{"compound": "HfMoSi", "space_group": "Ima2", "method": "PET-OMat-S (machine-learned potential)", "remark": "without LO-TO splitting", "ω_max(Γ) [cm⁻¹]": 383}
{"compound": "SbAu3", "space_group": "Pmmn", "method": "AM05", "density of states within about 0.2 eV of the Fermi energy [states/eV per atom]": 0.374}
{"compound": "Cs2TlVSe4", "space_group": "I-42m", "method": "MACE-MPA-0+D3(BJ) (machine-learned potential)", "remark": "without LO-TO splitting", "ω_max(Γ) [cm⁻¹]": 362}
{"compound": "SrMgMnPt2", "space_group": "I-4m2", "method": "r²SCAN", "remark": "not the ground state", "softest optical mode frequency at q = 0 (negative if unstable) [cm⁻¹]": 88.00}
{"compound": "HfNi3", "space_group": "Pm-3m", "experiment": "HfNi3 (P63/mmc): formation enthalpy -200 kJ/mol", "method": "HSE", "formation energy from the elements [eV atom⁻¹]": -0.46}
{"compound": "Sc4AsSb2Bi", "space_group": "P2/m", "system": "biaxially strained by -3.6% in the (001) plane, cell otherwise fixed", "method": "r²SCAN", "avg. NN distance rNN [Å]": 2.795, "minimum distance from Sb to its nearest neighbors [Å]": 2.813, "longest Sb–neighbour distance in the first coordination sphere [Å]": 2.928}
{"compound": "ScGeIO6", "space_group": "P312", "method": "WC", "remark": "doubtful: it relaxed to a cell whose proportions differ from the given one's by over 8%", "formation energy from the elements [eV atom⁻¹]": -1.58}
{"compound": "TlSbF6", "space_group": "R-3", "method": "r²SCAN", "effective mass of electrons [mₑ]": 0.96}
{"compound": "Fr2NaGaF6", "space_group": "Fm-3m", "method": "GGA-PBEsol", "Voigt–Reuss–Hill shear modulus [GPa]": 16.27, "E_VRH [GPa]": 42.99, "elastic stiffness constant C11 [GPa]": 51.89, "elastic stiffness constant C12 [GPa]": 34.28, "elastic stiffness constant C44 [GPa]": 24.51}
{"compound": "EuPtSn2Si", "space_group": "I4mm", "method": "HSE", "total magnetic moment per atom [μB/atom]": 1.40}
{"compound": "beta-Al2TiO5", "space_group": "Cmcm", "method": "GGA-PBEsol", "remark": "without LO-TO splitting", "ω_max(Γ) [cm⁻¹]": 871}
{"compound": "CdHg3Se3Te", "space_group": "R3m", "method": "HSE12+SOC", "theoretical bandgap energy [eV]": 0.26}